formula	symmetry	case	experiment	theory	remark	result
ZnHg3Se2STe	Pm, monoclinic	-	-	HSE06 hybrid DFT	-	mixing enthalpy with respect to Pm Hg4Se2STe and Pm Zn4Se2STe 7.343 meV/atom
AlSiTe3	C2/m, monoclinic	-	-	rVV10	without LO-TO splitting	highest Γ-point phonon frequency 468 cm^-1
AlNi2In	P63/mmc, hexagonal	-	-	HSE12	-	density of states within about 0.2 eV of the Fermi energy 0.282 states/eV per atom
MgK2ZnF6	Fm-3m, cubic	-	-	GAM	-	bulk elastic modulus 70 GPa
MoNb2Al9	Fmmm, orthorhombic	-	-	r2SCAN meta-GGA	-	density of states within about 0.4 eV of the Fermi energy 0.305 states/eV per atom
LuCoIn5	P4/mmm, tetragonal	-	-	MACE-MPA-0 (machine-learned potential)	-	lowest zone-center optical phonon frequency (negative if imaginary) 64.73 cm^-1
BaPbCu4O6	C2/m, monoclinic	-	-	DFT (PBEsol)	-	bulk elastic modulus 102 GPa
Na2HgO2	I4/mmm, tetragonal	under uniaxial strain of -1.5% in the [100] direction	-	PBEsol+D3	-	calculated smallest valence-to-conduction band gap at the same k-point 1.631 eV
TiZr3Pd2	P4mm, tetragonal	-	-	DFT (PBEsol)	-	density of states within about 0.4 eV of the Fermi energy 0.777 states/eV per atom; frequency of the highest optical mode at Γ in the computed cell 264.2 cm^-1
ZrMoSe3Te	P3m1, trigonal	-	-	DFT-LDA	-	atomic volume 22.6 Å^3/atom
NaAlH4	Cmcm	-	-	r2SCAN meta-GGA	-	frequency of the highest optical mode at Γ in the computed cell 1873 cm^-1
TiSi3C4	P3m1, trigonal	-	-	DFT (PBEsol)	-	calculated band gap Eg 0.99 eV
Sc2YAl2N5	R3m, rhombohedral	-	-	GW (G0W0@r2SCAN)	-	calculated smallest valence-to-conduction band gap at the same k-point 2.088 eV
BaZrN2O8	P-3m1, trigonal	-	-	PBEsol0	-	calculated smallest valence-to-conduction band gap at the same k-point 5.545 eV
Ir5Al3	Cmmm, orthorhombic	-	-	HSE06 hybrid DFT	-	E_form -0.74 eV atom⁻¹
Ca5TeSe4	Immm	-	-	MACE-MPA-0 (machine-learned potential)	without LO-TO splitting	highest Γ-point phonon frequency 225 cm^-1
Ba2RuInO6	Fm-3m, cubic	+1% (111) biaxial strain	unstrained Ba2RuInO6 (P-3m1): volume 14.34 Å³/atom (diffraction)	r2SCAN+D3(BJ)-ATM	not the ground state	atomic volume 14.0 Å^3/atom
CdHg3STe3	Amm2	-0.8% biaxial strain in the (001) plane	-	HISS	doubtful: the k-mesh, or the interpolation on it, may be too coarse	strain-induced change in total energy 0.798 meV/atom; mean in-plane normal stress in the tension-positive convention -0.453 GPa
HfSH2	R-3m	-	-	RPA@r2SCAN	-	E_form -0.90 eV atom⁻¹
BaMgAsBr	P4/nmm	+1% biaxial strain in the (110) plane	-	r2SCAN meta-GGA	-	calculated smallest valence-to-conduction band gap at the same k-point 1.801 eV
CdPb2HgSTe3	Pm, monoclinic	-	-	DFT (PBEsol)	doubtful	ε∞ (isotropic average) 11.47; direction-averaged n(0) 3.387
ScGaAlN3	Imm2, orthorhombic	-	-	r2SCAN meta-GGA	without LO-TO splitting	highest Γ-point phonon frequency 653 cm^-1
FeF4	Cmmm, orthorhombic	-	-	LC-ωPBE	not the ground state	largest atomic spin magnetic moment 3.246 μB
InAl3N3As	R3m, rhombohedral	+1.5% (0001) biaxial strain	-	SCAN	-	density of states within about 0.2 eV of the Fermi energy 0.090 states/eV per atom